YMnGa (P-62m) was studied in DFT-PBE, where its calculated band gap equals 0.00 eV.

Within DFT-r2SCAN, K3MnAs2 (Ibam) is found to have a magnetic moment of 0.67 μB per atom.

Within DFT-r2SCAN, LaCrN2 (Fdd2) is found to have a spin polarisation of the current along its most favourable direction of 0.0 %, a max. AM spin splitting of 0.00 eV, a mean altermagnetic band splitting of 0.000 eV and an altermagnetic (AM) stabilisation energy ΔE = min(E_non-AM) − min(EAM) of -97.8 meV per magnetic atom.

TlCdCl3 (Pnma) was studied in DFT-PBE, where its magnetic moment equals 0.00 μB per atom.

Na2PbO(OH)2 (P4/nmm) was studied in r2SCAN+rVV10, where its volume per atom equals 12.8 Å³ per atom.

Within DFT-r2SCAN, Gd2ZnSi3 (P6_3/mmc) is found to have a shear modulus of 62 GPa and a Young's modulus E of 151 GPa.

SrSi2 (Cmmm) was studied in DFT-r2SCAN, where its volume per atom equals 23.1 Å³ per atom. Measurements on SrSi2 (P4132) find a volume of 23.26 Å³/atom (diffraction).

V4Rh7Ga4 (P-43m) was studied in DFT-r2SCAN, where its volume per atom equals 14.2 Å³ per atom.

MnWO4 (P2/c) was studied in r2SCAN+U, where its volume per atom equals 11.6 Å³ per atom. Experimentally, it has a volume of 11.58 Å³/atom (diffraction).

CsRb2P (P63/mmc) was studied in DFT-HSE06, where its calculated Eg (direct) equals 0.61 eV.

Na3Mn2OsO6 (Fddd) was studied in DFT-r2SCAN, where its formation enthalpy equals -1.71 eV per atom.

Within DFT-r2SCAN, Co10Ge3O16 (R-3m) is found to have a volume per atom of 10.1 Å³ per atom. When Co10Ge3O16 (R-3m) is measured, the volume is 10.18 Å³/atom (295 K, diffraction).

Within DFT-r2SCAN, CaScBC2 (I4mm) (no spin) is found to have a volume per atom of 13.6 Å³ per atom.

Na2Cu2TeO6 (C2/m) was studied in DFT-PBE, where its theoretical density equals 4.61 g/cc, its decomposition energy (negative if stable) equals 14 meV/atom and its cohesive energy (E_coh) equals 3.84 eV per atom.

Within DFT-PBE, Ti2NiCu (Pmma) is found to have a volume per atom of 13.9 Å³ per atom.

Fe2Pt2Al (I4/mmm) was studied in DFT-r2SCAN, where its magnetic moment equals 0.00 μB per atom.